DFT results

compound	symmetry	case	measured	functional	theoretical min. direct gap [eV]
KLaPdO3	C2/m, monoclinic	+1.6% equibiaxial strain in (010), other strain components zero	-	GGA-PBE	0.846
NaBiS2	I41/amd, tetragonal	-	NaBiS2 (alloy, Fm-3m): band gap 1.4 eV (nanostructure, optical absorption)	r²SCAN	1.163
LaLuAl2O6	I-42m	-	-	HSE06@PBE	5.592
ordered W0.5Mo0.5Se1.5Te0.5	P3m1, trigonal	-	-	HSE06@PBE	1.529
CuAu-ordered Al0.5Ga0.5As	-	-	-	HSEsol	1.616
ordered Sn0.2Si0.8C	P3m1, trigonal	+2% [0001] uniaxial strain	-	WC	2.245
HfSiO4	Cmmm, orthorhombic	fixed TiSiO4 cell	-	r²SCAN	2.316
ordered Mg0.25Cd0.25Zn0.5O	P3m1, trigonal	under biaxial strain of +1.5% in the (0001) plane	-	PBE0@PBE	2.138
NaLaZr2O6	Imm2, orthorhombic	-	-	GGA-PBEsol	3.850
In4ScAlAs5N	P3m1, trigonal	-	-	HSE	0.209
Th2N2BrCl	P21/m	+3% biaxial strain in the (001) plane, other dimensions held	-	PBE0	4.892
ordered Sc0.5In0.5N	R-3m, rhombohedral	-0.75% [0001] uniaxial strain	-	PBEsol0	4.120
SnSi3CGe3	Cm	-1.5% biaxial strain in the (001) plane	-	HSE06@PBE	0.596
Ba3HfTi2O9	Pmm2	+1.6% uniaxial strain along [010]	-	B3LYP	4.188
Zr3Se2S4	P-1	+0.5% biaxial strain in the (001) plane	-	HSE06@PBE	2.173
LiNbCl6	R-3, rhombohedral	-	-	GW (G0W0@PBE)	4.012